DFT results

Within AM05, the (100) facet of FeTeS (Pmn2_1, no. 31) (film 9.0 angstroms in thickness) (remark: doubtful) is found to have a work function of 4.78 eV.

A (010)-oriented film of CoNiSi2 (roughly 12 angstroms thick, using the ordered phase's crystallographic axes) was studied in GGA-PBE, where its work function equals 4.19 eV.

Within GGA-PBEsol, the (010) facet of MnP-type NiGe (film 5.2 angstroms in thickness) is found to have a work function of 4.58 eV.

The (100) facet of HfTiN (Pmn2_1, no. 31) (film 7.8 angstroms in thickness) was studied in GGA-PBEsol, where its work function equals 3.29 eV.

The (001) surface of VW2Si6 (Immm) (9.5 Å film) was studied in GGA-PBE, where its work function equals 4.87 eV.

Within GGA-PBE, a (111)-oriented film of AuAg3 (approx. thickness 10 Å, In instead of the outermost Ag) is found to have a work function of 3.92 eV.

Within WC, the (001) facet of B1 HfC (film 7.0 angstroms in thickness) is found to have a work function of 4.00 eV. When HfC (Fm-3m) is measured, the work function is 4.63 eV.

The (11-20) facet of HfTiTaN3 (P3m1, no. 156) (film 9.2 angstroms in thickness) was studied in LDA, where its work function equals 3.76 eV.

Within rVV10, a 2D sheet of ScGe2SbS5 (P3m1, no. 156) (2-layer slab) (remark: doubtful) is found to have a work function of 6.68 eV.

Within GGA-PBEsol, the (111) facet of W (Im-3m, no. 229) (film 10.9 angstroms in thickness) is found to have a work function of 4.23 eV. In experiments on it, the work function is 4.6 eV ((111) face, clean substrate before CO adsorption).

Au_Pb in a sheet of PbFI (biaxially strained in plane by +1.5%, doped at 1 in 8) was studied in HSE (remark: doubtful), where its work function equals 5.79 eV.

Within LDA, the (010) facet of ordered NiGe0.5Si0.5 (Pmn2_1, no. 31) (film 10.8 angstroms in thickness) is found to have a work function of 4.92 eV.

A sheet of TaSnTe4 (P2/m) (1 layer) was studied in GGA-PBEsol, where its work function equals 5.04 eV.

Within PBE+D3(BJ), a 2D sheet of ordered HfS0.5Se0.5Te (Pm, no. 6) (1-layer slab) is found to have a work function of 4.69 eV.

The (11-20) facet of PtCoO2 (R-3m, no. 166) (film 5.6 angstroms in thickness) was studied in GGA-PBEsol, where its work function equals 4.92 eV.

Within LDA, the (001) surface of AgCu2Sn (Cmcm) (11.0 Å film) is found to have a work function of 4.82 eV.

Within GGA-PBE, the (010) surface of SrZn2Si2 (Imm2) (8.9 Å film) is found to have a work function of 3.48 eV.

Within GGA-PBEsol, the (001) facet of BaPtSi (P2_13, no. 198) (film 6.6 angstroms in thickness) is found to have a work function of 3.19 eV.

The (0001) facet of 4H hexagonal Ag (film 16.7 angstroms in thickness) was studied in RPBE, where its work function equals 4.17 eV. Experiment gives Ag (phase not stated) a work function of 4.26 eV (relatively uncertain, photoemission).

A sheet of Ge2TeSSe2 was studied in GGA-PBE, where its work function equals 5.26 eV.

Within vdW-DF, the (001) facet of Sr2AgO4 (I4/mmm, no. 139) (film 6.2 angstroms in thickness) is found to have a work function of 3.98 eV.

Within LDA, the (11-20) surface of delafossite PdCoO2 (R-3m) (8.4 Å film) is found to have a work function of 4.96 eV. Measurements on PdCoO2 (R-3m) find a work function of 7.8 eV (single crystal, (0001) face, scanning tunnelling microscopy).

Within GGA-PBE, the (010) facet of CoAgCu (P2_1/m, no. 11) (film 6.7 angstroms in thickness) is found to have a work function of 4.29 eV.

Within GGA-PBE, the (100) surface of ThCr2Si2-type BaPd2As2 (I4/mmm) (4.4 Å film) is found to have a work function of 3.41 eV.